Computed values

[r2SCAN] La2RhO4 (Cmce, orthorhombic): current spin polarization P (maximized over direction) = 0.0 %, maximum altermagnetic spin splitting = 0.00 eV, average AM spin splitting = 0.000 eV, altermagnetic (AM) stabilisation energy ΔE = min(E_non-AM) − min(E_AM) = -6.0 meV per magnetic atom
[r2SCAN] MgAl2ZrN4 (R-3m, rhombohedral): magnetization M = 0.00 μ_B/atom
[r2SCAN] Cs4PdPb4 (I-4, tetragonal): magnetization M = 0.00 μ_B/atom
[HSEsol] Ba2SnBr6 (Pnma, orthorhombic): atomic volume = 32.1 Å³/atom
[r2SCAN] Si2BON3 (Ima2, orthorhombic): atomic volume = 12.9 Å³/atom
[r2SCANh] NiAs-type BaO (P6_3/mmc, hexagonal): formation energy per atom = -2.74 eV atom⁻¹; vs measured: BaO (NaCl type, Fm-3m): formation enthalpy -553.5 kJ/mol (298 K)
[r2SCAN] cubic perovskite BaMnO3: magnetization M = 0.00 μ_B/atom
[r2SCAN+U+rVV10] NiFeBr4 (P2_1, monoclinic): maximum local moment m_max = 3.62 Bohr magnetons, μ_0M = 0.00 T, energy gain of the FM state over the most stable alternative spin configuration = -2.3 meV per magnetic atom
[r2SCAN+U] MnPO3 (P-31m): magnetization M = 0.00 μ_B/atom
[HSE06] Li8Sb2O9 (P-1, triclinic): computed E_g^dir = 4.83 eV
[PBE] BaZrF6 (Cmme): atomic volume = 15.5 Å³/atom; vs measured: volume 15.02 Å³/atom (293 K, diffraction)
[r2SCAN+rVV10] SnBr2F2 (I4/mmm, tetragonal): formation energy per atom = -1.72 eV atom⁻¹